First-principles data

| formula | space group | system | observed | theory | remark | result |
|---|---|---|---|---|---|---|
| LuCl3 | P63/m, #176 | same cell size and shape as NpCl3 | - | PBEsol | - | C33 45.59 GPa; C44 22.83 GPa; Poisson's ratio νH in the Hill approximation 0.313; speed of sound (longitudinal, polycrystalline) 2.752 km/s; polycrystalline shear wave velocity 1.437 km/s; θD from elastic constants 165.7 K |
| TiRuFe2 | P4/mmm, #123 | same cell size and shape as VRuFe2 | - | PBEsol+DMFT | - | max. long-lived d moment (PM state) 0.930 μ_B; highest instantaneous on-site magnetic moment of the d electrons 1.975 μ_B; QP mass enhancement 2.053 |
| K2AlH5 | P4/mmm, #123 | - | - | RPA@r2SCAN | - | formation energy from the elements -0.32 eV per atom |
| InGaZnO4 | R3m, #160 | -1.5% (11-20) biaxial strain | - | PBEsol | - | strain energy per atom 4.059 meV/atom; ⟨σ∥⟩ (tension positive) -3.512 GPa |
| CsRbLi2SiO4 | P-1, #2 | - | - | HSE06 | - | calculated lowest direct bandgap 6.008 eV |
| TiNi3 | Pmmn, #59 | - | - | HSE06 | doubtful: it includes the strain energy of another functional's geometry | total energy with respect to the P63/mmc structure 68.02 meV/atom |
| CuAgB2Se4 | I-4 | +1% biaxial strain in the (001) plane | - | PET-MAD-S 1.6 (machine-learned potential) | - | strain energy per atom 1.192 meV/atom; ⟨σ∥⟩ (tension positive) 1.039 GPa |
| oxammite (C2H10N2O5) | - | - | - | TASK | - | CBM effective mass 2.35 m0 |
| RuIn3 | P42/mnm | - | a = 7.003, c = 7.247 Å (diffraction) | HSE06 | - | cell length a 7.007 Å; lattice parameter c 7.266 Å; density 8.295 g/cm^3; mean nearest-neighbor separation 2.664 Å; shortest In–neighbor distance in the first coordination shell 2.649 Å; longest In bond length in the first coordination shell 2.774 Å |
| HgZn3S2Se2 | Pmm2 | - | - | HSE06 | - | K0 65 GPa |
| AgLiCdSiS4 | I-4, #82 | - | - | PBEsol | - | V/N 20.8 A^3/atom |
| PdSn4 | Ccce, #68 | under uniaxial strain of +1% in the [100] direction | - | PET-MAD-S 1.6 (machine-learned potential) | - | strain energy per atom 0.424 meV/atom; uniaxial stress σ (positive in tension) 0.565 GPa |
| PbSiTeO6 | P-6c2, #188 | - | - | mBJ | - | directional harmonic mean hole mass ⟨1/mh*⟩⁻¹ 0.746 m0 |
| PbHgSe2 | Amm2, #38 | at p = 4 GPa | - | r2SCAN+rVV10 | - | cell length a 4.329 Å; lattice parameter b 3.902 Å; lattice parameter c 11.49 Å; density 9.679 g/cm^3; mean nearest-neighbor separation 2.805 Å |
| Rb3VSeTe3 | R3m, #160 | - | - | r2SCAN | - | CBM effective mass 1.24 m0 |
| Mg2Ta2O7 | C2/m, #12 | under uniaxial strain of -1% in the [100] direction | - | PBEsol | - | CBM effective mass 1.73 m0 |
| fcc Ar | Fm-3m | - | - | PBEsol+D3+SOC | doubtful | directional harmonic mean hole mass ⟨1/mh*⟩⁻¹ 2.683 m0 |
| Ta2W3Ti2 | R-3m, #166 | - | - | PBEsol | without LO-TO splitting | highest-frequency Γ mode without LO–TO splitting 247 cm⁻¹ |
| Ge3TeS3Se2 | P3m1, #156 | - | - | rev-vdW-DF2 | - | formation energy from the elements -0.18 eV per atom |
| β-Zn2V2O7 | - | applied [010]–[100] shear of +3.6% | - | DD-RSH-CAM | - | calculated energy band gap 5.38 eV |
| Ba3Tb2O5Cl2 | I4/mmm, #139 | +2.4% (110) biaxial strain, out-of-plane dimension fixed | - | SevenNet-l3i5 (machine-learned potential) | - | strain energy per atom 9.829 meV/atom; ⟨σ∥⟩ (tension positive) 2.851 GPa |
| HfNbSe2Te2 | C2/m, #12 | - | - | vdW-DF-cx | - | average DOS within approximately ±0.2 eV of the Fermi level 0.503 states/eV per atom |
| BaP2O4H4 | Ccce, #68 | under uniaxial strain of -1% in the [001] direction | - | r2SCAN+D4 | - | directional harmonic mean hole mass ⟨1/mh*⟩⁻¹ 1.514 m0 |
| Rb2KAg3Sb2 | R-3m, #166 | +2% (10-10) biaxial strain, out-of-plane dimension fixed | - | GW (G0W0@r2SCAN) | - | calculated energy band gap 2.02 eV |